crystal  space group  case  theory  remark  result  measured
WMoSe4  Pmma  -  GFN1-xTB (tight binding)  -  computed largest gap near EF 1.200 eV; computed gap between the highest occupied and lowest unoccupied levels 1.200 eV  Mo0.5W0.5Se2 (monolayer, P63/mmc): optical gap 1.63 eV (monolayer, 12 K, photoluminescence)
Ge6Si  #12  -  r2SCAN  -  computed largest gap near EF 0.293 eV; computed gap between the highest occupied and lowest unoccupied levels 0.293 eV  -
sapphire (Al2O3)  -  Ga_Al, on 1 of 16 sublattice sites  PBE  -  computed largest gap near EF 5.425 eV; computed gap between the highest occupied and lowest unoccupied levels 5.425 eV  undoped Al2O3 (hR10, R-3c): band gap 8.7 eV (ceramic, >99% purity)
H6Na2O10SSe  #1  K_Na (site 1 of 2), on 1 of 4 sublattice sites  r2SCAN+rVV10  -  computed largest gap near EF 4.741 eV; computed gap between the highest occupied and lowest unoccupied levels 4.741 eV  -
MgO4Zn3  #6  neutral Zn_Mg, 32 atoms/cell  PBE  -  computed largest gap near EF 1.186 eV; computed gap between the highest occupied and lowest unoccupied levels 1.186 eV  Mg0.25Zn0.75O (alloy, wurtzite, P63mc): band gap 3.8 eV (film, 300 K, optical absorption)
ScAl3O6  R3  -  r2SCAN  -  computed largest gap near EF 5.795 eV; computed gap between the highest occupied and lowest unoccupied levels 5.795 eV  -
GaInTe2  -  atomically thin sheet  HSE06  -  computed largest gap near EF 2.112 eV; computed gap between the highest occupied and lowest unoccupied levels 2.112 eV  -
Mg2GeSiN4  P21  -  HSE06@PBE  -  computed largest gap near EF 5.062 eV; computed gap between the highest occupied and lowest unoccupied levels 5.062 eV  -
SnSi5N8  Pm  Se substituting for N (site 6 of 8), 1 in 16  B3LYP  doubtful  computed largest gap near EF 1.329 eV  -
S3Se2Zn5  #8  -  LDA  -  computed largest gap near EF 1.644 eV; computed gap between the highest occupied and lowest unoccupied levels 1.644 eV  -
In2O3  #160  Ge_In (5-fold site), on 1 of 14 sublattice sites  r2SCAN  -  computed largest gap near EF 1.106 eV; computed gap between the highest occupied and lowest unoccupied levels 0.000 eV  undoped In2O3 (bixbyite, Ia-3): optical gap 3.71 eV
YLuCl6  P-6  -  PBE  -  computed largest gap near EF 3.718 eV; computed gap between the highest occupied and lowest unoccupied levels 3.718 eV  -
Al2AsP  #156  Zn_Al (next to 3 As and 1 P), on 1 of 18 sublattice sites  PBE  -  computed largest gap near EF 1.619 eV; computed gap between the highest occupied and lowest unoccupied levels 0.000 eV  -
BN  P-6m2  neutral B vacancy (site 1 of 2), 36-atom cell  rev-vdW-DF2  doubtful: the moment doesn't fit the electron count, so bands are partly filled on this k-mesh  computed largest gap near EF 3.545 eV; computed gap between the highest occupied and lowest unoccupied levels 0.000 eV  undoped BN (P-6m2): optical gap 6.04 eV (deep-UV cryogenic micro-photoluminescence of the exciton)
Zn2SSe  P-4m2  neutral Se vacancy, 32-atom cell  HSE06@PBE  -  computed largest gap near EF 2.653 eV; computed gap between the highest occupied and lowest unoccupied levels 2.653 eV  -
ZnIn2S4  I41/amd  Li substituting for Zn, 1 in 4  HSEsol  -  computed largest gap near EF 2.236 eV; computed gap between the highest occupied and lowest unoccupied levels 0.000 eV; total spin moment ms of the cell 1 μ_B; maximum local spin moment 0.092 μ_B  undoped ZnIn2S4 (P63mc): band gap 2.46 eV (powder, diffuse reflectance)
O15Sr5Ti4Zr  #166  neutral V_Ti (site 1 of 2), 25 atoms/cell  PBE+U  -  computed largest gap near EF 2.459 eV; computed gap between the highest occupied and lowest unoccupied levels 0.000 eV  SrTi0.8Zr0.2O3 (alloy, Pm-3m): band gap 3.19 eV (nanostructure, UV-visible absorption onset)
WS2  -  sheet  MS2  -  computed largest gap near EF 1.997 eV; computed gap between the highest occupied and lowest unoccupied levels 1.997 eV  -
CdMgS2  #156  Ga_Cd, on 1 of 9 sublattice sites  PBE  -  computed largest gap near EF 1.729 eV; computed gap between the highest occupied and lowest unoccupied levels 0.000 eV  -
CuAu-ordered Ga2PAs  P-4m2  -  PBE0@PBE  -  computed largest gap near EF 2.500 eV; computed gap between the highest occupied and lowest unoccupied levels 2.500 eV  Ga2PAs (alloy, F-43m): band gap 2.0 eV (300 K)
Al2GaN4Sc  #156  neutral Al_Ga, 32 atoms/cell  PBEsol  -  computed largest gap near EF 3.051 eV; computed gap between the highest occupied and lowest unoccupied levels 3.051 eV  -
Ge3N8Si3  #6  O_N (site 4 of 8), on 1 of 16 sublattice sites  PW91  -  computed largest gap near EF 2.249 eV; computed gap between the highest occupied and lowest unoccupied levels 0.000 eV  -
Ba2Hf3O9Sr  #65  N_O (site 4 of 4), on 1 of 18 sublattice sites  HSEsol  doubtful  computed largest gap near EF 2.263 eV  -
CaGa4O7  C2/c  neutral O vacancy (site 3 of 4), 24-atom cell  HSE06@PBE  -  computed largest gap near EF 3.480 eV; computed gap between the highest occupied and lowest unoccupied levels 3.480 eV  -